First-principles data

crystal & space group & system & method & remark & result & measured \\
\hline
wolframite-type MgMoO4 & P2/c & - & DFT-r2SCAN & doubtful: two programs disagree under PBEsol & mean phonon thermal conductivity κ_ph at a temperature of 300 K 6.425 W/m-K; lattice thermal conductivity (κ_xx + κ_yy + κ_zz)/3 at 300 K with one isotope per element 6.526 W/m-K & - \\
InGa3PAs3 & R3m & ε_[1-100] = +3%, uniaxial & GFN1-xTB (tight binding) & without LO-TO splitting & maximum zone-center phonon frequency (no LO-TO splitting) 336 cm^-1 & - \\
Ta3VN2 & P3m1 & - & DFT-PBEsol & - & volumetric mass density 13.73 g cm⁻³; average nearest-neighbor distance ⟨d_NN⟩ 2.105 Å; unit-cell edge length a 3.037 Å; lattice constant c 9.410 Å; ⟨d⟩ from the V site to its 3 NNs 2.025 Å & - \\
SrSn4Se5 & Immm & -2% uniaxial strain along [010] & PET-OMAD-S (machine-learned potential) & without LO-TO splitting & maximum zone-center phonon frequency (no LO-TO splitting) 205 cm^-1 & - \\
Al5PAsSb3 & Imm2 & at a pressure of 2 GPa & DSH & - & calculated band-gap energy 1.70 eV & - \\
Hf6Mo2WPd3 & Cmmm & - & DFT-HSE06 & - & calculated band-gap energy 0.00 eV & - \\
Ti4CuAg & Cmmm & - & DFT-PBEsol & without LO-TO splitting & maximum zone-center phonon frequency (no LO-TO splitting) 301 cm^-1 & - \\
Ti2CAs & R3m & - & DFT-PBEsol & - & bulk modulus B_0 177 GPa & - \\
rutile-type zirconium dioxide & - & +3% isotropic strain within the (001) plane & PET-MAD-S 1.6 (machine-learned potential) & - & V/N 13.4 Å³ per atom & unstrained ZrO2 (P21/c): volume 11.74 Å³/atom (diffraction) \\
CaLaS2 & P4/mmm & - & DFT-PBEsol & - & bulk modulus B_0 76 GPa & - \\
TaAl2W3 & P4/mmm & - & TPSS & - & V/N 15.8 Å³ per atom & - \\
rutile niobium dioxide & - & - & LAK & - & average DOS within approximately ±0.2 eV of the Fermi level 0.442 states/eV per atom & - \\
SrNiTeO6 & P312 & +3.6% biaxial strain in the (0001) plane & SevenNet-0+D3(BJ) (machine-learned potential) & - & energy difference ΔE with respect to the unstrained lattice 19.08 meV atom⁻¹; mean in-plane stress σ_∥ (positive = tensile) 5.904 GPa & - \\
LaPtGe3 & I4mm & - & DFT-PBEsol & - & formation enthalpy -0.81 eV atom⁻¹ & - \\
barium germanate & P2_12_12_1 & - & rigid-ion Morse (force field) & - & V/N 17.6 Å³ per atom & - \\
MoPt2Au & P4/mmm & - & EAM (force field) & - & Voigt–Reuss–Hill shear modulus 33.70 GPa; Hill Young's modulus E_H 95.47 GPa; C11 229.3 GPa; C12 146.7 GPa; C13 187.8 GPa; C33 229.6 GPa & - \\
hcp iridium & P6_3/mmc & +3.6% isotropic strain within the (11-20) plane & DFT-HSE06 & - & calculated band-gap energy 0.00 eV & unstrained Ir (Fm-3m): band gap 0 eV (a metal, no gap) \\
Ti2AlN & R3m & - & DFT-r2SCAN & - & average DOS within approximately ±0.4 eV of the Fermi level 0.429 states/eV per atom & - \\
BeMgSi2P4 & I-4 & - & DFT-PBEsol & - & C13 66.18 GPa; C33 129.4 GPa; C44 59.49 GPa; isotropic Poisson ratio (VRH) 0.273; polycrystalline longitudinal elastic wave velocity v_l 7.858 km s⁻¹; v_t (polycrystal) 4.391 km s⁻¹ & - \\
AgIn2 & Fm-3m & - & PET-OMAD-S (machine-learned potential) & - & V/N 23.4 Å³ per atom & AgIn2 (I4/mcm): volume 22.17 Å³/atom (diffraction) \\
theta-Al2O3 & C2/m & +2% biaxial strain in the (001) plane & DFT-PBEsol & - & energy difference ΔE with respect to the unstrained lattice 9.085 meV atom⁻¹; mean in-plane stress σ_∥ (positive = tensile) 7.637 GPa & - \\
Hf2Nb2N3 & Imm2 & on the lattice of Hf2W2N3 & DFT-r2SCAN & - & average nearest-neighbor distance ⟨d_NN⟩ 2.149 Å; average Nb-site bond length (first coordination sphere) 2.189 Å & - \\
Ba2PdCu & R3m & - & DFT-r2SCAN & - & volumetric mass density 4.976 g cm⁻³; average nearest-neighbor distance ⟨d_NN⟩ 2.957 Å; unit-cell edge length a 4.519 Å; lattice constant c 25.16 Å; ⟨d⟩ from the Pd site to its 3 NNs 2.609 Å & - \\
Au2CdSiSe2Te2 & Fmm2 & - & DFT (LDA) & without LO-TO splitting & maximum zone-center phonon frequency (no LO-TO splitting) 353 cm^-1 & - \\